Relaxed structures from a DFT study of Sc on Li's site in LiNbO3 (R3c)

They can include metastable forms and reference structures, such as a clean host or a free molecule. Learned potentials proposed many of the starting structures, and made any amorphous part.

A periodic cell (Li15Nb16O48Sc, charge +2), relaxed in r2SCAN with forces of up to 0.32 eV/Å left:
80
Lattice="-5.1376 -8.8986 0 -10.2753 0 0 -5.1376 -2.9662 -9.2559" pbc="T T T"
Li -12.819 -7.382 -9.238
Li -7.743 -7.404 -9.235
Li -10.258 -3 -9.242
Nb -17.859 -10.35 -8.555
Nb -12.919 -10.29 -8.553
Nb -15.448 -6.045 -8.55
Nb -10.272 -5.93 -8.517
O -9.361 -10.623 -7.753
O -14.787 -4.377 -7.75
O -14.539 -10.547 -7.651
O -12.155 -8.824 -7.659
O -9.278 -7.301 -7.663
O -11.962 -6.116 -7.666
O -6.833 -6.116 -7.666
O -9.587 -4.383 -7.661
O -11.837 -2.856 -7.663
O -6.672 -2.8 -7.749
O -17.272 -8.829 -7.645
O -14.425 -7.32 -7.644
Li -10.253 -8.915 -6.969
Li -12.86 -4.457 -6.968
Li -7.7 -4.425 -6.972
Li -15.41 -8.899 -6.85
Nb -12.832 -7.402 -6.207
Nb -7.72 -7.41 -6.208
Nb -10.272 -2.976 -6.209
Nb -5.136 -2.962 -6.181
O -10.963 -10.31 -5.374
O -13.834 -8.769 -5.35
O -8.704 -8.792 -5.365
O -13.541 -5.862 -5.363
O -6.132 -4.336 -5.37
O -13.726 -3.141 -5.367
O -8.586 -3.137 -5.359
O -16.092 -10.331 -5.349
O -16.317 -7.593 -5.343
O -11.158 -7.582 -5.331
O -8.402 -5.864 -5.339
O -11.268 -4.345 -5.341
Li -17.966 -10.372 -4.632
Li -12.852 -10.369 -4.636
Li -15.412 -5.945 -4.633
Li -10.272 -5.93 -4.636
Nb -15.408 -8.896 -3.915
Nb -10.283 -8.872 -3.933
Nb -7.72 -4.467 -3.937
Nb -12.813 -4.449 -3.934
O -4.248 -4.623 -3.053
O -7.011 -2.906 -3.055
O -4.151 -1.368 -3.051
O -11.937 -9.081 -3.047
O -6.804 -9.09 -3.025
O -14.741 -7.361 -3.019
O -9.579 -7.354 -3.03
O -11.855 -5.821 -3.03
O -6.721 -5.794 -3.04
O -9.39 -4.621 -3.033
O -12.169 -2.918 -3.043
O -9.281 -1.351 -3.02
Li -12.856 -7.439 -2.314
Li -7.673 -7.419 -2.318
Li -5.135 -2.964 -2.314
Li -10.287 -2.941 -2.32
Nb -5.095 -5.842 -1.651
Nb -7.654 -1.563 -1.653
Nb -2.664 -1.486 -1.651
Nb -10.273 -5.928 -1.649
O -13.497 -8.846 -0.753
O -6.139 -7.267 -0.753
O -8.377 -8.842 -0.721
O -11.255 -7.301 -0.732
O -13.75 -6.119 -0.713
O -8.602 -6.092 -0.722
O -10.971 -4.399 -0.728
O -5.828 -4.373 -0.725
O -3.577 -2.858 -0.729
O -8.702 -2.83 -0.717
O -11.19 -1.681 -0.746
O -6.014 -1.667 -0.722
Sc -15.409 -8.895 -0.019

A periodic cell (Li15Nb16O48Sc, charge +1, atomic moments summing to 0.9 μB), relaxed in r2SCAN with forces of up to 0.26 eV/Å left:
80
Lattice="-5.1376 -8.8986 0 -10.2753 0 0 -5.1376 -2.9662 -9.2559" pbc="T T T"
Li -7.731 -7.412 -9.239
Nb -17.841 -10.375 -8.585
Nb -12.912 -10.283 -8.558
Nb -15.424 -6.079 -8.613
Nb -10.267 -5.922 -8.522
O -9.374 -10.604 -7.743
O -14.534 -10.545 -7.655
O -12.141 -8.824 -7.658
O -14.404 -7.328 -7.652
O -9.282 -7.3 -7.673
O -11.954 -6.109 -7.668
O -6.826 -6.103 -7.654
O -14.81 -4.36 -7.719
O -9.572 -4.386 -7.659
O -11.828 -2.876 -7.661
O -6.684 -2.797 -7.75
O -17.295 -8.849 -7.616
Li -10.236 -8.921 -6.981
Li -12.879 -4.462 -6.995
Li -7.679 -4.421 -6.99
Li -15.411 -8.899 -6.86
Nb -7.677 -7.39 -6.261
Nb -12.839 -7.4 -6.215
Nb -10.27 -2.977 -6.214
Nb -5.104 -2.97 -6.207
O -16.087 -10.332 -5.351
O -10.968 -10.316 -5.376
O -13.828 -8.773 -5.353
O -13.54 -5.856 -5.367
O -13.706 -3.131 -5.363
O -8.582 -3.131 -5.366
O -8.703 -8.745 -5.333
O -16.294 -7.593 -5.349
O -11.166 -7.576 -5.336
O -8.414 -5.868 -5.336
O -11.254 -4.348 -5.336
O -6.122 -4.312 -5.345
Li -10.268 -5.94 -4.657
Li -12.844 -10.377 -4.646
Li -17.961 -10.348 -4.646
Li -15.404 -5.936 -4.641
Nb -10.261 -8.901 -3.985
Nb -7.709 -4.499 -3.979
Nb -15.404 -8.887 -3.917
Nb -12.805 -4.445 -3.933
O -4.242 -4.622 -3.054
O -4.145 -1.389 -3.059
O -11.942 -9.081 -3.043
O -6.804 -9.085 -3.034
O -14.724 -7.361 -3.019
O -9.604 -7.383 -3
O -11.859 -5.822 -3.041
O -6.707 -5.813 -3.049
O -9.391 -4.608 -3.029
O -12.154 -2.918 -3.04
O -7.039 -2.933 -3.012
O -9.287 -1.345 -3.025
Li -12.835 -7.448 -2.3
Li -7.671 -7.424 -2.33
Li -5.14 -2.974 -2.323
Li -10.271 -2.932 -2.319
Nb -10.227 -5.923 -1.705
Nb -7.613 -1.537 -1.699
Nb -2.664 -1.486 -1.652
Nb -5.098 -5.847 -1.649
O -6.131 -7.279 -0.754
O -11.198 -1.669 -0.755
O -13.503 -8.818 -0.744
O -8.382 -8.844 -0.726
O -11.267 -7.258 -0.7
O -13.76 -6.103 -0.708
O -8.577 -6.088 -0.729
O -10.983 -4.402 -0.716
O -5.829 -4.372 -0.729
O -3.568 -2.863 -0.73
O -8.716 -2.772 -0.69
O -5.994 -1.66 -0.722
Li -7.682 -4.389 -0.002
Sc -10.253 -0.011 -0.004
Li -5.119 -0.014 0

A periodic cell (Li37Nb38O114Sc, charge +2), relaxed in r2SCAN:
190
Lattice="7.7065 10.3818 4.6279 12.8441 -1.4831 -4.6279 -5.1376 11.8649 -4.6279" pbc="T T T"
O 8.338 8.968 -7.774
O 6.166 10.542 -7.774
O 8.615 11.634 -7.774
Li 5.138 8.916 -6.966
Li 10.262 8.889 -6.964
Li 7.723 13.339 -6.965
Nb 10.294 5.931 -6.226
Nb 2.558 10.366 -6.226
Nb 7.707 10.381 -6.207
Nb 10.267 14.848 -6.226
O 12.152 3.041 -5.367
O 9.279 4.575 -5.358
O 6.808 5.75 -5.366
O 11.958 5.76 -5.352
O 4.451 7.471 -5.366
O 9.586 7.481 -5.384
O 1.576 9.01 -5.354
O 6.714 9.011 -5.391
O 11.854 9.018 -5.367
O -0.874 10.203 -5.366
O 4.254 10.205 -5.383
O 9.389 10.209 -5.389
O 1.892 11.923 -5.359
O 7.015 11.926 -5.391
O 12.167 11.92 -5.367
O 4.143 13.475 -5.367
O 9.278 13.46 -5.384
O 11.947 14.648 -5.357
O 6.813 14.657 -5.365
O 9.583 16.376 -5.354
O 11.84 17.902 -5.367
Li 10.273 2.992 -4.628
Li 2.568 7.41 -4.618
Li 7.706 7.411 -4.627
Li 12.85 7.418 -4.618
Li 0.024 11.854 -4.629
Li 5.133 11.868 -4.627
Li 10.28 11.867 -4.626
Li 7.702 16.319 -4.618
Li 12.823 16.3 -4.628
Nb 10.187 0.086 -3.949
Nb 7.715 4.454 -3.928
Nb 12.851 4.454 -3.911
Nb 0.001 8.889 -3.911
Nb 5.126 8.898 -3.925
Nb 10.281 8.889 -3.924
Nb 2.568 13.337 -3.927
Nb -2.449 13.381 -3.95
Nb 7.711 13.357 -3.925
Nb 12.835 13.353 -3.928
Nb 15.381 17.677 -3.949
Nb 10.267 17.801 -3.911
O 5.819 1.544 -3.055
O 10.964 1.553 -3.053
O 8.7 3.086 -3.053
O 13.847 3.08 -3.054
O 6.023 4.269 -3.053
O 3.251 5.985 -3.051
O 8.391 5.989 -3.053
O 6.131 7.54 -3.061
O 11.271 7.533 -3.052
O -1.688 8.713 -3.054
O 3.457 8.717 -3.052
O 8.599 8.717 -3.063
O 13.741 8.72 -3.052
O 5.819 10.439 -3.062
O 10.955 10.437 -3.061
O -1.568 11.974 -3.054
O 3.56 11.985 -3.053
O 8.7 11.986 -3.063
O 13.84 11.98 -3.052
O 0.891 13.168 -3.053
O 6.033 13.165 -3.062
O 11.167 13.169 -3.053
O 16.303 13.165 -3.055
O 3.255 14.894 -3.052
O 8.39 14.892 -3.052
O 13.527 14.889 -3.053
O 0.996 16.434 -3.055
O 6.126 16.438 -3.052
O 13.722 17.616 -3.054
O 10.959 19.35 -3.054
O 8.575 -0.157 -3.041
O 3.551 3.083 -3.049
O 11.169 4.271 -3.047
O 13.532 5.992 -3.045
O 0.992 7.531 -3.045
O 0.684 10.437 -3.047
O 16.105 10.433 -3.049
O -1.854 14.897 -3.041
O 11.265 16.435 -3.047
O 16.397 16.403 -3.041
O 3.462 17.628 -3.05
O 8.594 17.62 -3.045
Li 7.691 1.498 -2.292
Li 5.139 5.942 -2.314
Li 10.276 5.937 -2.314
Li 15.395 5.919 -2.311
Li -0.002 5.954 -2.311
Li 2.573 10.378 -2.313
Li 7.707 10.381 -2.323
Li 12.836 10.378 -2.314
Li 0.022 14.837 -2.292
Li 5.145 14.824 -2.314
Li 10.271 14.829 -2.313
Li 15.407 14.809 -2.292
Li 7.727 19.27 -2.311
Nb 0.036 3.055 -1.669
Nb 17.886 7.402 -1.669
Nb 5.196 20.687 -1.67
Nb 5.157 2.992 -1.636
Nb 10.279 2.971 -1.608
Nb 2.568 7.414 -1.606
Nb 7.704 7.417 -1.615
Nb 12.846 7.415 -1.606
Nb 0.003 11.859 -1.608
Nb 5.141 11.865 -1.615
Nb 10.274 11.861 -1.615
Nb 15.381 11.869 -1.636
Nb 2.58 16.284 -1.636
Nb 7.705 16.315 -1.605
Nb 12.837 16.314 -1.608
O 1.903 0.051 -0.773
O 19.554 10.52 -0.773
O 1.661 20.574 -0.771
O 4.148 1.595 -0.748
O 1.661 2.785 -0.732
O 6.809 2.789 -0.737
O 4.447 4.502 -0.739
O 9.583 4.514 -0.735
O 1.569 6.051 -0.736
O 6.708 6.053 -0.744
O 11.85 6.052 -0.738
O 4.243 7.232 -0.736
O 9.38 7.239 -0.736
O 14.524 7.232 -0.734
O 17.307 8.946 -0.734
O 1.885 8.957 -0.738
O 7.02 8.958 -0.747
O 12.166 8.958 -0.738
O 4.147 10.503 -0.738
O 9.282 10.499 -0.746
O 14.428 10.498 -0.739
O 1.686 11.691 -0.733
O 6.816 11.688 -0.745
O 11.953 11.682 -0.743
O 17.094 11.695 -0.747
O 4.457 13.41 -0.744
O 9.591 13.403 -0.738
O 14.731 13.402 -0.738
O 11.849 14.94 -0.734
O 1.578 14.955 -0.738
O 6.709 14.956 -0.737
O 4.243 16.145 -0.738
O 9.383 16.136 -0.737
O 1.876 17.856 -0.748
O 7.025 17.861 -0.736
O 4.149 19.415 -0.734
Li 2.564 4.465 0.009
Li 7.696 4.454 -0.002
Li 5.14 8.896 -0.019
Li 10.277 8.902 -0.02
Li 15.402 8.888 0.008
Li 7.703 13.348 -0.02
Li 12.846 13.337 -0.002
Li 2.577 13.355 -0.002
Li 5.153 17.794 0.009
Nb 5.134 5.927 0.698
Nb 10.262 5.906 0.681
Nb 2.553 10.405 0.682
Nb 7.706 10.381 0.683
Nb 12.849 10.382 0.698
Nb 5.134 14.835 0.698
Nb 10.303 14.832 0.682
O 3.459 5.749 1.582
O 5.814 7.472 1.57
O 10.974 7.471 1.567
O 3.552 9.007 1.567
O 8.696 9.029 1.585
O 13.84 9.02 1.582
O 6.04 10.199 1.584
O 11.171 10.196 1.569
O 8.382 11.914 1.586
O 6.134 13.475 1.57
O 8.592 14.665 1.566
O 5.819 16.374 1.583
Li 7.693 7.431 2.289
Li 10.27 11.844 2.292
Li 5.159 11.868 2.291
Sc 7.707 10.382 4.6

A periodic cell (Li37Nb38O114Sc, charge +1, atomic moments summing to 0.9 μB), relaxed in r2SCAN with forces of up to 0.11 eV/Å left:
190
Lattice="7.7065 10.3818 4.6279 12.8441 -1.4831 -4.6279 -5.1376 11.8649 -4.6279" pbc="T T T"
O 6.159 10.544 -7.766
O 8.616 11.642 -7.76
O 8.307 8.987 -7.733
Li 5.154 8.907 -6.983
Li 10.242 8.879 -6.982
Li 7.728 13.32 -6.968
Nb 10.297 5.925 -6.229
Nb 2.567 10.352 -6.233
Nb 7.719 10.354 -6.205
Nb 10.273 14.83 -6.232
O 12.153 3.036 -5.373
O 9.295 4.566 -5.351
O 6.824 5.743 -5.362
O 11.967 5.753 -5.357
O 9.592 7.474 -5.384
O 1.588 8.997 -5.354
O 6.716 9.004 -5.369
O 11.863 9.006 -5.364
O -0.851 10.199 -5.364
O 4.259 10.199 -5.383
O 9.402 10.203 -5.381
O 1.895 11.907 -5.364
O 7.021 11.92 -5.398
O 12.165 11.905 -5.372
O 4.148 13.457 -5.368
O 9.284 13.451 -5.383
O 11.95 14.645 -5.357
O 6.816 14.652 -5.364
O 9.585 16.366 -5.359
O 11.841 17.893 -5.373
O 4.445 7.474 -5.348
Li 10.285 2.992 -4.636
Li 2.569 7.4 -4.617
Li 7.714 7.4 -4.622
Li 12.855 7.408 -4.621
Li 0.04 11.845 -4.633
Li 5.147 11.856 -4.633
Li 10.288 11.863 -4.623
Li 7.707 16.307 -4.622
Li 12.822 16.3 -4.618
Nb 10.197 0.077 -3.958
Nb -2.459 13.362 -3.959
Nb 15.42 17.641 -3.994
Nb 7.723 4.45 -3.925
Nb 12.852 4.443 -3.919
Nb 0.006 8.884 -3.914
Nb 5.126 8.89 -3.924
Nb 10.287 8.883 -3.926
Nb 2.577 13.321 -3.931
Nb 7.713 13.341 -3.934
Nb 12.86 13.349 -3.937
Nb 10.27 17.786 -3.917
O 5.829 1.544 -3.053
O 10.97 1.548 -3.061
O 3.56 3.08 -3.051
O 8.7 3.076 -3.054
O 13.846 3.075 -3.056
O 6.031 4.27 -3.052
O 11.171 4.265 -3.05
O 3.256 5.988 -3.052
O 8.4 5.986 -3.052
O 6.136 7.535 -3.054
O 11.275 7.523 -3.054
O -1.679 8.71 -3.055
O 8.605 8.713 -3.062
O 13.743 8.717 -3.058
O 5.825 10.435 -3.059
O 10.965 10.425 -3.058
O 16.117 10.422 -3.051
O -1.565 11.963 -3.056
O 3.566 11.968 -3.052
O 8.704 11.973 -3.066
O 13.849 11.965 -3.051
O 0.897 13.153 -3.058
O 6.036 13.156 -3.062
O 11.177 13.154 -3.064
O 16.309 13.163 -3.058
O 8.4 14.874 -3.054
O 0.993 16.42 -3.063
O 6.143 16.413 -3.065
O 11.264 16.425 -3.054
O 8.595 17.615 -3.05
O 10.963 19.342 -3.063
O 8.583 -0.163 -3.045
O 13.531 5.983 -3.046
O 1 7.525 -3.048
O 3.458 8.718 -3.043
O 0.696 10.426 -3.046
O -1.857 14.892 -3.041
O 3.263 14.869 -3.05
O 13.537 14.87 -3.045
O 16.418 16.383 -3.034
O 3.454 17.609 -3.044
O 13.717 17.606 -3.042
Li 7.696 1.487 -2.288
Li 0.012 5.95 -2.322
Li 5.146 5.94 -2.315
Li 10.281 5.929 -2.32
Li 15.39 5.909 -2.317
Li 2.577 10.371 -2.317
Li 7.712 10.373 -2.322
Li 12.84 10.366 -2.32
Li 0.026 14.824 -2.293
Li 5.155 14.812 -2.321
Li 10.288 14.819 -2.321
Li 15.415 14.805 -2.292
Li 7.731 19.254 -2.314
Nb 0.05 3.052 -1.678
Nb 17.889 7.394 -1.672
Nb 2.594 16.286 -1.656
Nb 5.23 20.707 -1.688
Nb 5.164 2.983 -1.637
Nb 10.283 2.955 -1.615
Nb 2.572 7.41 -1.605
Nb 7.709 7.413 -1.613
Nb 12.854 7.409 -1.613
Nb 0 11.852 -1.613
Nb 5.147 11.858 -1.618
Nb 10.282 11.862 -1.624
Nb 15.385 11.865 -1.639
Nb 7.706 16.304 -1.613
Nb 12.873 16.354 -1.634
O 1.893 0.089 -0.757
O 19.57 10.51 -0.773
O 17.101 11.689 -0.755
O 1.651 20.57 -0.773
O 4.16 1.593 -0.744
O 1.668 2.798 -0.731
O 6.817 2.781 -0.737
O 4.454 4.502 -0.742
O 9.57 4.49 -0.737
O 1.575 6.045 -0.737
O 6.715 6.049 -0.742
O 11.855 6.054 -0.73
O 4.25 7.23 -0.737
O 9.389 7.23 -0.738
O 14.531 7.226 -0.744
O 1.886 8.95 -0.74
O 17.306 8.938 -0.739
O 7.026 8.956 -0.747
O 12.167 8.951 -0.735
O 4.154 10.494 -0.738
O 9.287 10.497 -0.748
O 14.441 10.489 -0.744
O 1.69 11.685 -0.734
O 6.823 11.687 -0.746
O 11.96 11.68 -0.744
O 4.459 13.401 -0.746
O 9.595 13.396 -0.745
O 14.736 13.396 -0.744
O 1.568 14.939 -0.745
O 6.712 14.943 -0.742
O 11.849 14.956 -0.742
O 4.247 16.141 -0.735
O 9.381 16.131 -0.741
O 1.856 17.831 -0.738
O 7.03 17.849 -0.735
O 4.121 19.468 -0.677
Li 7.696 4.442 -0.004
Li 2.573 4.465 0.008
Li 5.149 8.89 -0.029
Li 10.282 8.9 -0.034
Li 15.404 8.868 0.004
Li 7.715 13.343 -0.03
Li 12.847 13.347 -0.024
Li 2.577 13.359 -0.034
Li 5.162 17.804 -0.006
Sc 2.582 22.224 -0.012
Nb 5.136 5.918 0.698
Nb 10.271 5.882 0.666
Nb 2.559 10.406 0.677
Nb 7.714 10.379 0.685
Nb 12.858 10.379 0.689
Nb 5.14 14.832 0.696
Nb 10.334 14.835 0.661
O 3.46 5.747 1.579
O 10.939 7.421 1.629
O 5.821 7.464 1.567
O 3.554 8.999 1.563
O 8.702 9.03 1.586
O 13.842 9.012 1.58
O 6.043 10.195 1.578
O 11.175 10.201 1.566
O 8.389 11.913 1.58
O 6.133 13.468 1.569
O 8.607 14.652 1.558
O 5.832 16.366 1.583
Li 7.71 7.423 2.289
Li 10.28 11.842 2.29
Li 5.171 11.866 2.287

A periodic cell (Li15Nb16O48Sc, charge +2), relaxed in HSE06 with forces of up to 0.12 eV/Å left:
80
Lattice="-5.1376 -8.8986 0 -10.2753 0 0 -5.1376 -2.9662 -9.2559" pbc="T T T"
Nb -17.866 -10.354 -8.551
Nb -12.913 -10.294 -8.549
Nb -15.447 -6.035 -8.547
Nb -10.272 -5.929 -8.514
O -9.33 -10.655 -7.756
O -14.828 -4.39 -7.753
O -6.661 -2.757 -7.752
O -12.209 -8.842 -7.655
O -9.267 -7.244 -7.656
O -11.917 -6.154 -7.659
O -6.789 -6.156 -7.661
O -9.64 -4.403 -7.654
O -11.825 -2.799 -7.658
O -14.486 -10.585 -7.645
O -17.329 -8.857 -7.639
O -14.42 -7.256 -7.64
Li -10.255 -8.91 -6.992
Li -12.855 -4.457 -6.993
Li -7.702 -4.429 -6.995
Li -15.408 -8.899 -6.874
Nb -12.834 -7.402 -6.201
Nb -7.719 -7.409 -6.202
Nb -10.273 -2.975 -6.203
Nb -5.137 -2.963 -6.19
O -10.908 -10.333 -5.369
O -8.716 -8.735 -5.355
O -13.486 -5.882 -5.353
O -6.143 -4.279 -5.364
O -13.773 -3.178 -5.359
O -16.041 -10.349 -5.347
O -13.845 -8.717 -5.348
O -16.358 -7.627 -5.339
O -11.203 -7.618 -5.32
O -8.349 -5.885 -5.329
O -11.279 -4.288 -5.33
O -8.631 -3.176 -5.346
Li -17.967 -10.371 -4.66
Li -12.851 -10.37 -4.664
Li -15.411 -5.942 -4.66
Li -10.273 -5.929 -4.664
Nb -15.408 -8.895 -3.91
Nb -10.283 -8.871 -3.924
Nb -7.719 -4.467 -3.926
Nb -12.813 -4.448 -3.925
O -11.895 -9.118 -3.04
O -6.764 -9.123 -3.023
O -14.787 -7.381 -3.017
O -9.635 -7.372 -3.02
O -11.842 -5.763 -3.02
O -6.709 -5.742 -3.034
O -9.346 -4.664 -3.023
O -4.207 -4.667 -3.041
O -12.22 -2.937 -3.035
O -7.067 -2.922 -3.041
O -9.273 -1.3 -3.018
O -4.134 -1.313 -3.039
Li -12.857 -7.443 -2.342
Li -7.668 -7.419 -2.344
Li -5.134 -2.964 -2.34
Li -10.288 -2.936 -2.346
Nb -10.274 -5.927 -1.639
Nb -5.091 -5.849 -1.642
Nb -7.662 -1.561 -1.643
Nb -2.66 -1.478 -1.641
O -13.479 -8.864 -0.746
O -8.335 -8.861 -0.722
O -11.275 -7.244 -0.725
O -6.134 -7.243 -0.744
O -13.789 -6.147 -0.711
O -8.643 -6.136 -0.715
O -10.913 -4.409 -0.723
O -5.774 -4.397 -0.72
O -8.709 -2.784 -0.719
O -3.584 -2.799 -0.723
O -11.216 -1.688 -0.737
O -6.063 -1.701 -0.715
Sc -15.408 -8.895 -0.021
Li -7.676 -4.416 -0.006
Li -2.607 -4.433 -0.004
Li -5.124 -0.036 -0.009

A periodic cell (Li15Nb16O48Sc, charge +1, net moment 1 μB), relaxed in HSE06 with forces of up to 0.14 eV/Å left:
80
Lattice="-5.1376 -8.8986 0 -10.2753 0 0 -5.1376 -2.9662 -9.2559" pbc="T T T"
Li -7.732 -7.401 -9.248
Sc -15.39 -2.971 -9.247
Nb -17.828 -10.37 -8.576
Nb -12.914 -10.286 -8.553
Nb -15.452 -6.076 -8.608
Nb -10.272 -5.924 -8.518
O -9.344 -10.646 -7.752
O -6.681 -2.757 -7.753
O -9.279 -7.244 -7.659
O -11.916 -6.146 -7.66
O -14.853 -4.372 -7.726
O -14.486 -10.583 -7.643
O -17.35 -8.868 -7.605
O -12.202 -8.841 -7.65
O -14.402 -7.252 -7.648
O -6.803 -6.15 -7.632
O -9.632 -4.407 -7.65
O -11.821 -2.824 -7.64
Li -10.233 -8.93 -6.992
Li -12.886 -4.462 -7.019
Li -7.685 -4.426 -7.015
Li -15.411 -8.894 -6.885
Nb -12.841 -7.399 -6.207
Nb -7.69 -7.391 -6.24
Nb -10.277 -2.976 -6.205
Nb -5.112 -2.977 -6.215
O -10.913 -10.343 -5.381
O -13.849 -8.716 -5.351
O -13.489 -5.879 -5.352
O -6.137 -4.268 -5.353
O -13.76 -3.174 -5.35
O -8.629 -3.168 -5.351
O -16.042 -10.35 -5.345
O -8.729 -8.704 -5.339
O -16.351 -7.628 -5.335
O -11.215 -7.612 -5.319
O -8.358 -5.887 -5.322
O -11.267 -4.292 -5.319
Li -17.971 -10.35 -4.681
Li -12.837 -10.367 -4.675
Li -15.41 -5.934 -4.658
Li -10.268 -5.943 -4.67
Nb -10.264 -8.894 -3.96
Nb -7.713 -4.486 -3.963
Nb -15.408 -8.889 -3.907
Nb -12.81 -4.443 -3.923
O -11.905 -9.127 -3.047
O -6.771 -9.117 -3.03
O -14.777 -7.379 -3.017
O -9.654 -7.422 -3
O -11.843 -5.765 -3.028
O -6.704 -5.747 -3.038
O -9.342 -4.654 -3.034
O -4.204 -4.667 -3.04
O -12.205 -2.942 -3.026
O -7.088 -2.926 -3.006
O -9.283 -1.3 -3.023
O -4.126 -1.336 -3.049
Li -7.672 -7.417 -2.35
Li -12.831 -7.456 -2.323
Li -5.139 -2.975 -2.344
Li -10.276 -2.931 -2.344
Nb -10.226 -5.911 -1.705
Nb -7.635 -1.552 -1.675
Nb -5.093 -5.854 -1.635
Nb -2.664 -1.474 -1.642
O -13.487 -8.853 -0.746
O -8.352 -8.863 -0.727
O -6.128 -7.252 -0.743
O -11.32 -7.224 -0.675
O -13.803 -6.126 -0.7
O -8.618 -6.141 -0.719
O -10.927 -4.386 -0.674
O -5.782 -4.393 -0.723
O -3.581 -2.802 -0.72
O -8.718 -2.743 -0.699
O -11.229 -1.673 -0.737
O -6.054 -1.692 -0.71
Li -7.681 -4.403 -0.015
Li -5.138 -0.008 -0.022

A periodic cell (Li15Nb16O48Sc, charge +2), relaxed in DD-RSH-CAM:
80
Lattice="-5.1376 -8.8986 0 -10.2753 0 0 -5.1376 -2.9662 -9.2559" pbc="T T T"
Nb -17.868 -10.355 -8.556
Nb -12.914 -10.295 -8.553
Nb -15.447 -6.034 -8.553
Nb -10.273 -5.929 -8.514
O -9.322 -10.674 -7.763
O -14.851 -4.387 -7.761
O -6.647 -2.74 -7.76
O -12.233 -8.846 -7.656
O -9.26 -7.224 -7.654
O -11.902 -6.17 -7.657
O -6.774 -6.174 -7.662
O -9.662 -4.408 -7.652
O -11.816 -2.777 -7.659
O -14.467 -10.602 -7.643
O -17.354 -8.865 -7.638
O -14.414 -7.231 -7.639
Li -10.257 -8.907 -6.997
Li -12.853 -4.457 -6.998
Li -7.704 -4.431 -7
Li -15.408 -8.898 -6.877
Nb -12.835 -7.401 -6.201
Nb -7.719 -7.409 -6.201
Nb -10.271 -2.974 -6.203
Nb -5.136 -2.963 -6.188
O -10.887 -10.338 -5.366
O -8.724 -8.713 -5.351
O -6.149 -4.258 -5.362
O -13.788 -3.194 -5.357
O -16.021 -10.352 -5.347
O -13.852 -8.697 -5.348
O -16.371 -7.644 -5.339
O -11.217 -7.635 -5.317
O -13.463 -5.886 -5.348
O -8.327 -5.889 -5.325
O -11.286 -4.267 -5.327
O -8.646 -3.194 -5.342
Li -17.966 -10.369 -4.665
Li -12.853 -10.37 -4.668
Li -15.41 -5.943 -4.666
Li -10.273 -5.928 -4.672
Nb -15.409 -8.895 -3.913
Nb -10.284 -8.873 -3.921
Nb -7.718 -4.467 -3.923
Nb -12.815 -4.447 -3.922
O -11.882 -9.134 -3.037
O -6.749 -9.135 -3.023
O -14.807 -7.388 -3.017
O -9.659 -7.375 -3.016
O -11.832 -5.741 -3.017
O -6.701 -5.723 -3.032
O -9.332 -4.682 -3.019
O -4.194 -4.686 -3.034
O -12.24 -2.94 -3.033
O -7.091 -2.923 -3.034
O -9.269 -1.28 -3.018
O -4.123 -1.291 -3.032
Li -10.289 -2.932 -2.351
Li -12.86 -7.446 -2.347
Li -7.664 -7.419 -2.349
Li -5.134 -2.964 -2.344
Nb -10.274 -5.926 -1.638
Nb -5.093 -5.855 -1.641
Nb -7.665 -1.556 -1.641
Nb -2.652 -1.477 -1.639
O -13.481 -8.873 -0.742
O -8.316 -8.867 -0.723
O -11.287 -7.223 -0.722
O -6.127 -7.24 -0.739
O -13.803 -6.162 -0.713
O -8.654 -6.156 -0.713
O -10.889 -4.41 -0.72
O -5.751 -4.405 -0.717
O -8.713 -2.764 -0.721
O -3.588 -2.776 -0.72
O -11.221 -1.683 -0.733
O -6.08 -1.717 -0.712
Sc -15.409 -8.895 -0.018
Li -7.672 -4.413 -0.012
Li -2.611 -4.43 -0.01
Li -5.124 -0.04 -0.015

A periodic cell (Li15Nb16O48Sc, charge +1, net moment 1 μB), relaxed in DD-RSH-CAM with forces of up to 0.22 eV/Å left:
80
Lattice="-5.1376 -8.8986 0 -10.2753 0 0 -5.1376 -2.9662 -9.2559" pbc="T T T"
Sc -20.53 -11.861 -9.25
Li -7.737 -7.398 -9.254
Nb -17.813 -10.358 -8.577
Nb -12.922 -10.289 -8.557
Nb -15.48 -6.087 -8.595
Nb -10.272 -5.927 -8.516
O -9.337 -10.68 -7.766
O -14.867 -4.369 -7.759
O -6.67 -2.74 -7.772
O -12.232 -8.846 -7.652
O -9.272 -7.227 -7.657
O -11.905 -6.162 -7.656
O -14.478 -10.596 -7.644
O -17.358 -8.863 -7.609
O -14.404 -7.228 -7.636
O -6.795 -6.16 -7.625
O -9.654 -4.412 -7.649
O -11.819 -2.799 -7.629
Li -10.234 -8.942 -7.008
Li -12.886 -4.46 -7.023
Li -7.687 -4.424 -7.02
Li -15.409 -8.895 -6.871
Nb -12.841 -7.398 -6.207
Nb -7.706 -7.402 -6.215
Nb -10.276 -2.976 -6.205
Nb -5.107 -2.974 -6.221
O -10.886 -10.349 -5.387
O -8.731 -8.708 -5.357
O -6.14 -4.257 -5.371
O -8.634 -3.178 -5.362
O -16.021 -10.352 -5.34
O -13.859 -8.696 -5.347
O -16.37 -7.644 -5.328
O -11.224 -7.632 -5.322
O -13.463 -5.883 -5.347
O -8.331 -5.89 -5.326
O -11.272 -4.272 -5.315
O -13.775 -3.196 -5.347
Li -17.967 -10.358 -4.675
Li -12.833 -10.363 -4.681
Li -15.408 -5.933 -4.656
Li -10.263 -5.939 -4.687
Nb -15.406 -8.893 -3.904
Nb -10.272 -8.891 -3.944
Nb -7.709 -4.458 -3.948
Nb -12.808 -4.445 -3.917
O -11.891 -9.143 -3.051
O -9.318 -4.638 -3.063
O -6.753 -9.13 -3.025
O -14.801 -7.389 -3.01
O -9.646 -7.431 -3.023
O -11.828 -5.748 -3.025
O -6.699 -5.718 -3.038
O -4.188 -4.686 -3.032
O -12.228 -2.944 -3.024
O -7.077 -2.913 -3.029
O -9.279 -1.286 -3.016
O -4.119 -1.318 -3.047
Li -12.827 -7.461 -2.314
Li -7.659 -7.413 -2.348
Li -5.131 -2.973 -2.346
Li -10.286 -2.926 -2.337
Nb -10.222 -5.913 -1.71
Nb -7.654 -1.552 -1.653
Nb -5.098 -5.859 -1.631
Nb -2.657 -1.471 -1.637
O -13.486 -8.874 -0.746
O -8.338 -8.868 -0.728
O -11.348 -7.243 -0.669
O -6.127 -7.245 -0.743
O -8.627 -6.155 -0.712
O -13.826 -6.144 -0.692
O -10.927 -4.353 -0.653
O -5.761 -4.396 -0.721
O -3.592 -2.777 -0.718
O -8.713 -2.746 -0.719
O -11.237 -1.655 -0.731
O -6.077 -1.708 -0.707
Li -7.676 -4.405 -0.009
Li -5.143 -0.016 -0.025
